Calculated properties

Task: estimate the DFT (PBE) result for Mg replacing Mn in MnGa4 (space group R-3m) (site fraction 1/6).
Answer: density of states within about 0.4 eV of the Fermi level 0.423 states/eV per atom, spin polarisation near the Fermi level 9.49 %, net spin moment of the cell 1.72 μB and largest spin moment on one atom 1.118 μB

Task: estimate the DFT (PBEsol) result for a neutral H interstitial in FeB-type TiSi (space group Pnma) (32-atom cell).
Answer: density of states within about 0.4 eV of the Fermi level 0.397 states/eV per atom

Task: estimate the DFT (PBE) result for a neutral vacant Ge site (site 3 of 4) in Sn3SiGe4 (space group P3m1) (simulation box of 32 atoms).
Answer: density of states within about 0.4 eV of the Fermi level 0.216 states/eV per atom

Task: estimate the RPBE result for Hf replacing Ti in ZrTiN2 (space group R-3m) (25% Hf substitution).
Answer: density of states within about 0.4 eV of the Fermi level 0.371 states/eV per atom

Q: What does PBE+D3(BJ) give for Br replacing S (site 2 of 4) in Mo3ReS4Se4 (space group Pm) (12.5% Br substitution)?
A: The density of states within about 0.4 eV of the Fermi level is 0.188 states/eV per atom.

Q: What does r2SCAN meta-GGA give for a neutral Al-on-Rh antisite in Rh3Al (space group P6_3/mmc) (simulation box of 24 atoms)?
A: The density of states within about 0.4 eV of the Fermi level is 0.835 states/eV per atom.

Q: What does DFT-LDA give for Ag3In2Sn (space group P4/mmm)?
A: The density of states within about 0.4 eV of the Fermi level is 0.367 states/eV per atom.

Task: estimate the r2SCAN meta-GGA result for a neutral vacant N site (site 1 of 4) in Ga2NAs (space group Cm) (simulation box of 32 atoms).
Answer: density of states within about 0.4 eV of the Fermi level 0.098 states/eV per atom

Task: estimate the DFT (PBE) result for MgB2 (magnesium diboride) (space group Cmmm).
Answer: density of states within about 0.4 eV of the Fermi level 0.226 states/eV per atom, Drude plasma energy (mean over directions) 7.043 eV and resistivity times mean free path, ρλ (mean over directions) 9.084 10⁻¹⁶ Ω m²
Experiment gives MgB2 (P6/mmm) a plasma energy of 6.3 eV (in the basal plane, 295 K, ellipsometry and reflectivity).

Q: What does DFT (PBEsol) give for a two-dimensional structure of WRe2S6?
A: The density of states within about 0.4 eV of the Fermi level is 0.603 states/eV per atom.

Q: What does rev-vdW-DF2 give for a neutral N vacancy (site 3 of 3) in YSc5N6 (space group P-3m1) (36-atom cell)?
A: The density of states within about 0.4 eV of the Fermi level is 0.128 states/eV per atom.

Q: What does DFT (PBEsol) give for a neutral vacant Nd site in a sheet of NdLaTe6 (simulation box of 32 atoms)?
A: The density of states within about 0.4 eV of the Fermi level is 0.972 states/eV per atom, the spin polarisation near the Fermi level is 47.05 %, the net spin moment of the cell is 9.304 μB and the largest spin moment on one atom is 3.122 μB.

Q: What does DFT (PBEsol) give for a substitutional W dopant in Mo (molybdenum) (3.12% W substitution) (remark: doubtful)?
A: The density of states within about 0.4 eV of the Fermi level is 0.676 states/eV per atom.

Task: estimate the TPSS result for L12 Pt3Fe (space group Pm-3m) (remark: not the ground state; doubtful).
Answer: density of states within about 0.4 eV of the Fermi level 0.981 states/eV per atom and spin polarisation near the Fermi level -32.69 %

Q: What does DFT (PBEsol) give for Al replacing Si (next to 3 Ge, 2 Si and 5 W) in W3GeSi5 (space group Fmm2) (site fraction 1/15)?
A: The density of states within about 0.4 eV of the Fermi level is 0.179 states/eV per atom.

Task: estimate the DFT (PBEsol) result for Fe substituting for Al (next to 4 Al and 10 Li) in Li5Al4 (space group P-3m1) (1 in 16).
Answer: density of states within about 0.4 eV of the Fermi level 0.271 states/eV per atom, spin polarisation near the Fermi level -20.00 %, net spin moment of the cell 1.949 μB and largest spin moment on one atom 1.996 μB

Q: What does DFT (PBEsol) give for VMoN2 (space group P63/mmc)?
A: The density of states within about 0.4 eV of the Fermi level is 0.305 states/eV per atom.

Q: What does r2SCAN+D3(BJ) give for the neutral H interstitial in W5Mo2C7 (space group Cm) (simulation box of 42 atoms)?
A: The density of states within about 0.4 eV of the Fermi level is 0.136 states/eV per atom.

Task: estimate the DFT (PBE) result for a neutral C vacancy (site 1 of 4) in Zr2Ta5C7 (space group P-1) (28-atom cell).
Answer: density of states within about 0.4 eV of the Fermi level 0.294 states/eV per atom

Task: estimate the r2SCAN meta-GGA result for a neutral Al-on-Cu antisite in PtNiCuAl3 (space group P4mm) (simulation box of 24 atoms).
Answer: density of states within about 0.4 eV of the Fermi level 0.291 states/eV per atom

Task: estimate the DFT (PBE) result for Zr substituting for Sc in C15 ScIr2 (space group Fd-3m) (1 in 8).
Answer: density of states within about 0.4 eV of the Fermi level 0.809 states/eV per atom

Q: What does DFT (PBE) give for N substituting for O (site 4 of 4) in HfWO4 (space group Pc) (1 in 16)?
A: The density of states within about 0.4 eV of the Fermi level is 0.379 states/eV per atom.

Q: What does DFT (PBEsol) give for Th3Sc (space group Pm-3m) (remark: doubtful)?
A: The density of states within about 0.4 eV of the Fermi level is 1.530 states/eV per atom and the energy of mixing from Th and Sc in the Fm-3m structure is 56.05 meV/atom.

Task: estimate the WC result for NiO (nickelous oxide) (space group Fm-3m) (remark: not the ground state).
Answer: density of states within about 0.4 eV of the Fermi level 0.930 states/eV per atom, spin polarisation near the Fermi level -3.80 % and largest spin moment on one atom 0.113 μB
When NiO (Fm-3m) is measured, the ordered moment is 2 μB (rock salt, for Ni).

Task: estimate the DFT (PBEsol) result for the neutral O interstitial in BaPtP (space group P2_13) (simulation box of 24 atoms).
Answer: density of states within about 0.4 eV of the Fermi level 0.374 states/eV per atom

Q: What does SCAN give for Nb2W2S6TeSe (space group Pm) (remark: doubtful)?
A: The density of states within about 0.4 eV of the Fermi level is 0.391 states/eV per atom.

Task: estimate the r2SCAN meta-GGA result for a neutral vacant Hf site in rock-salt hafnium(III) nitride (simulation box of 32 atoms).
Answer: density of states within about 0.4 eV of the Fermi level 0.263 states/eV per atom

Q: What does LAK give for O replacing B in perovskite-type LaRh3B (25% O substitution) (remark: doubtful)?
A: The density of states within about 0.4 eV of the Fermi level is 0.693 states/eV per atom.

Q: What does GFN1-xTB (tight binding) give for a neutral Ge self-interstitial in R8 germanium (simulation box of 32 atoms)?
A: The density of states within about 0.4 eV of the Fermi level is 0.256 states/eV per atom.

Q: What does r2SCAN meta-GGA give for the neutral O interstitial in TaMoSe4 (space group P-6m2) (simulation box of 24 atoms)?
A: The density of states within about 0.4 eV of the Fermi level is 0.189 states/eV per atom.

Q: What does DFT (PBE) give for a neutral vacant W site in TaNbWP3 (space group P3m1) (simulation box of 24 atoms)?
A: The density of states within about 0.4 eV of the Fermi level is 0.381 states/eV per atom.

Task: estimate the DFT (PBE) result for B replacing C (site 1 of 3) in SnSi4C3Ge2 (space group Cm) (11.1% B substitution).
Answer: density of states within about 0.4 eV of the Fermi level 0.176 states/eV per atom